[HSE06] HfAu2 (I4/mmm, no. 139): average volume per atom = 18 A^3/atom
[HSE06] TiMoRuPt (Ama2): average volume per atom = 15 A^3/atom
[PBEsol] L10 VIr (P4/mmm, no. 123), under biaxial strain of +0.5% in the (100) plane: average volume per atom = 14 A^3/atom; vs experiment: unstrained VIr (P4/mmm): volume 14.00 Å³/atom (diffraction)
[PBEsol] Ba2LiAgP2 (C2/m): average volume per atom = 25 A^3/atom